At the revTPSS level, ReWO₆ (space group Cmmm) (at the lattice parameters of WMoO₆) shows a D(E) averaged from about 0.4 eV below to about 0.4 eV above E_F of 0.212 states/eV per atom.

At the GFN1-xTB (tight binding) level, SnSi11 (space group C222) (-1.6% biaxial strain in the (001) plane) shows a D(E) averaged from about 0.4 eV below to about 0.4 eV above E_F of 0.502 states/eV per atom, a total energy per atom referenced to zero strain of 7.281 meV/atom and an average in-plane normal stress (+ tensile, − compressive) of -4.259 GPa.

At the rSCAN level, TaVN2 (space group Amm2) shows a D(E) averaged from about 0.4 eV below to about 0.4 eV above E_F of 0.126 states/eV per atom.

At the optB88-vdW level, ZrMoW₂S₈ (space group P6̄m2) shows a D(E) averaged from about 0.4 eV below to about 0.4 eV above E_F of 0.150 states/eV per atom.

At the PBEsol+D3(BJ) level, SnGeSi₄As₈ (space group Pm) shows a D(E) averaged from about 0.4 eV below to about 0.4 eV above E_F of 0.270 states/eV per atom.

At the PBE level, NiMn (space group Amm2) (at 15 GPa) shows a D(E) averaged from about 0.4 eV below to about 0.4 eV above E_F of 1.252 states/eV per atom and a largest atomic spin magnetic moment of 1.572 μB.

At the PBEsol level, CrO2 (space group Pnma) (spins ferromagnetic) shows a D(E) averaged from about 0.4 eV below to about 0.4 eV above E_F of 0.374 states/eV per atom, a spin polarization ratio near the Fermi energy of 99.79 % and a largest atomic spin magnetic moment of 1.684 μB.

At the PBEsol level, Sn₃Ag₁₂Sb (space group Pmm2) shows a D(E) averaged from about 0.4 eV below to about 0.4 eV above E_F of 0.259 states/eV per atom.

According to WC, Ti₃Zr₄HfSi₈ (space group Pm) ((001) biaxial strain, ε_∥ = +1.5%, ε_⊥ = 0) has a D(E) averaged from about 0.4 eV below to about 0.4 eV above E_F of 0.385 states/eV per atom.

According to PBE+D3(BJ), VW₃S₇Se (space group P3m1) ((0001) in-plane biaxial strain of +2%) has a D(E) averaged from about 0.4 eV below to about 0.4 eV above E_F of 0.172 states/eV per atom, a spin polarization ratio near the Fermi energy of -26.75 %, a largest atomic spin magnetic moment of 0.700 μB, a total energy per atom referenced to zero strain of 11.39 meV/atom and an average in-plane normal stress (+ tensile, − compressive) of 5.189 GPa.

According to r²SCAN, AlGaNi₈Y₂ (space group Cmmm) has a D(E) averaged from about 0.4 eV below to about 0.4 eV above E_F of 0.616 states/eV per atom.

According to PBE, Al₆CuNi₄Pt (space group Pm) (ε_[010] = +1%, uniaxial) has a D(E) averaged from about 0.4 eV below to about 0.4 eV above E_F of 0.329 states/eV per atom.

According to LDA, Ta5MoC3N3 (space group P3m1) (+2% uniaxial strain along [11-20]) has a D(E) averaged from about 0.4 eV below to about 0.4 eV above E_F of 0.360 states/eV per atom, a total energy per atom referenced to zero strain of 7.255 meV/atom and a uniaxial stress (+ tensile, − compressive) of 10.62 GPa.

According to PBE, Fe₃Mn (space group C2/m) (ε_[001] = +1.5%, uniaxial) has a D(E) averaged from about 0.4 eV below to about 0.4 eV above E_F of 1.170 states/eV per atom, a largest atomic spin magnetic moment of 1.916 μB, a total energy per atom referenced to zero strain of 3.261 meV/atom and a uniaxial stress (+ tensile, − compressive) of 6.349 GPa.

At the LDA level, Sn₃Zr₅O (space group P6₃/mcm) (+2.25% [0001]/[11̄00] shear strain) shows a D(E) averaged from about 0.4 eV below to about 0.4 eV above E_F of 0.505 states/eV per atom, a total energy per atom referenced to zero strain of 2.167 meV/atom and a shear stress τ of 1.672 GPa.

At the PBEsol level, CoMnP (space group Pnma) shows a D(E) averaged from about 0.4 eV below to about 0.4 eV above E_F of 0.540 states/eV per atom, a spin polarization ratio near the Fermi energy of -15.54 % and a largest atomic spin magnetic moment of 2.579 μB.

According to AM05, MgCaTe₂Se₈ (space group I4̄) has a D(E) averaged from about 0.4 eV below to about 0.4 eV above E_F of 0.470 states/eV per atom.

At the PBEsol level, Ni₆Pt₃Fe₂Mn (space group Pmm2) (+1.5% [001]/[100] shear strain) shows a D(E) averaged from about 0.4 eV below to about 0.4 eV above E_F of 0.855 states/eV per atom, a spin polarization ratio near the Fermi energy of -30.30 %, a largest atomic spin magnetic moment of 3.355 μB, a total energy per atom referenced to zero strain of 1.180 meV/atom and a shear stress τ of 2.086 GPa.

At the optB88-vdW level, Sn₇SiC₈ (space group P3m1) (at the lattice parameters of Ge₇SiC₈) shows a D(E) averaged from about 0.4 eV below to about 0.4 eV above E_F of 0.168 states/eV per atom.

According to PBE, Ti₂WNbO₈ (space group Imm2) (ε_[010] = +2%, uniaxial) has a D(E) averaged from about 0.4 eV below to about 0.4 eV above E_F of 0.576 states/eV per atom, a total energy per atom referenced to zero strain of 4.789 meV/atom and a uniaxial stress (+ tensile, − compressive) of 6.968 GPa.

In experiments on Co (cubic close-packed (fcc), nanocrystalline, Fm-3m), the ordered moment is 1.8 μB (film, 21.6 nm, for Co, 300 K, SQUID magnetometry). At the PBEsol level, fcc Co (ferromagnetic order) shows a D(E) averaged from about 0.4 eV below to about 0.4 eV above E_F of 1.144 states/eV per atom, a spin polarization ratio near the Fermi energy of -61.17 % and a largest atomic spin magnetic moment of 1.618 μB.

At the r²SCAN level, In₃NAsSb (space group P3m1) ((0001) biaxial strain, ε_∥ = +1.6%, ε_⊥ = 0) shows a D(E) averaged from about 0.4 eV below to about 0.4 eV above E_F of 0.126 states/eV per atom, a total energy per atom referenced to zero strain of 4.970 meV/atom and an average in-plane normal stress (+ tensile, − compressive) of 1.870 GPa.

According to r²SCAN, NbLiP₃O₁₀H (space group C2) (remark: doubtful) has a D(E) averaged from about 0.4 eV below to about 0.4 eV above E_F of 0.446 states/eV per atom.

According to PBE, W₅Ge₃Si₇ (space group Fmm2) ((001) in-plane biaxial strain of +0.75%) has a D(E) averaged from about 0.4 eV below to about 0.4 eV above E_F of 0.175 states/eV per atom, a total energy per atom referenced to zero strain of 2.180 meV/atom and an average in-plane normal stress (+ tensile, − compressive) of 3.381 GPa.